Simulation summary

With PBEsol+D3, we obtain for Ba2SiO4 (No. 139) an average volume per atom of 13.6 Å^3/atom. As measured, Ba2SiO4 (Pnma) has a volume of 15.84 Å³/atom (diffraction).
With PBEsol, we obtain for Sc2SSe2 (Immm) (-1.5% biaxial strain in the (001) plane) a calculated E_gap of 0.00 eV.
Calculations on MgAu3B (No. 38) with TM yield a formation energy of 0.15 eV atom⁻¹.
Calculations on Hf6CNO (No. 149) (ε = -4.5% along [1-100], all other strain components zero) with r2SCAN yield a D(E) averaged from about 0.2 eV below to about 0.2 eV above EF of 0.600 states/eV per atom, an energy relative to the unstrained structure of 35.09 meV per atom and a uniaxial stress (tension positive) of -16.60 GPa.
With vdW-DF3-opt1, we obtain for CaAgGa3 (No. 119) (cell parameters taken from CaMgGa3) a D(E) averaged from about 0.2 eV below to about 0.2 eV above EF of 0.368 states/eV per atom.
With r2SCAN, we obtain for Na2ZnSnSeS3 (No. 8) a static dielectric constant κ of 7.2.
Calculations on MgVI4 (R-3m) (+3.6% uniaxial strain along [11-20]) with rVV10 yield a lowest optical phonon frequency at Γ (imaginary shown as negative) of 18.16 cm⁻¹.
Calculations on NaK3TiS4 (P-43m) with PBEsol (remark: without LO-TO splitting) yield a highest Γ-point phonon frequency of 401 cm⁻¹.
With PBEsol, we obtain for KRbTe (F-43m) a lowest optical phonon frequency at Γ (imaginary shown as negative) of 85.78 cm⁻¹, an average high-frequency dielectric constant of 3.530, a mean long-wavelength refractive index of 1.879 and an extraordinary minus ordinary refractive index of 0.000.
Calculations on CsRbAgSb (No. 40) (under biaxial strain of +3% in the (001) plane, other dimensions fixed) with r2SCAN yield a lowest optical phonon frequency at Γ (imaginary shown as negative) of 29.25 cm⁻¹, an average high-frequency dielectric constant of 5.932 and a mean long-wavelength refractive index of 2.436.
With r2SCAN, we obtain for InAlN2 (R3m) (-0.8% biaxial strain in the (10-10) plane) an average volume per atom of 12.8 Å^3/atom.
With r²SCAN+rVV10, we obtain for Ag8Al (No. 139) a formation energy of -0.02 eV atom⁻¹.
Calculations on Pb4SnTe5 (No. 166) with SOGGA yield an average volume per atom of 32.4 Å^3/atom.
With TPSSh, we obtain for Ga2B2As2PSb (No. 3) an average volume per atom of 18.6 Å^3/atom.
With r2SCAN, we obtain for La2AgIn3 (P3m1) a formation energy of -0.63 eV atom⁻¹.
With HSE06, we obtain for Cu2Te2Se (R-3m) a formation energy of 0.00 eV atom⁻¹.
With r2SCAN, we obtain for TiSiP2 (Pm) an average volume per atom of 15.1 Å^3/atom.
Calculations on TlRbSe (F-43m) with BEEF-vdW yield a directional harmonic mean hole mass ⟨1/mh*⟩⁻¹ of 1.107 m0, an elastic stiffness c11 of 26.55 GPa, an elastic stiffness c12 of 10.59 GPa and an elastic stiffness c44 of -3.03 GPa.
With HSE06, we obtain for HfNbC2 (No. 166) (under biaxial strain of +3% in the (11-20) plane) a ⟨vF⟩ of 7.197 10⁵ m/s.
Calculations on Hf2SnS4Se2 (Cm) with r²SCAN+D3(BJ) yield a calculated E_gap of 0.80 eV.
With r2SCAN, we obtain for CaRuIrSi2 (I-4m2) a crystallographic density Dx of 7.711 g/cm³, an average distance from each atom to its closest neighbor of 2.538 angstrom, a unit-cell edge length a of 4.144 angstrom, a length of lattice vector c of 9.770 angstrom and a ⟨d⟩ from the Ir site to its 4 NNs of 2.372 angstrom.
With PBEsol+U, we obtain for Mg2HgZnTe3S (Cm) an average volume per atom of 29.3 Å^3/atom.
With rSCAN, we obtain for MgMnPt2 (No. 47) (under an applied pressure of 4.5 GPa) a net magnetic moment μ of 0.00 μB/atom.
With r2SCAN, we obtain for Mg2CoPtSb2 (No. 115) an average volume per atom of 19.4 Å^3/atom.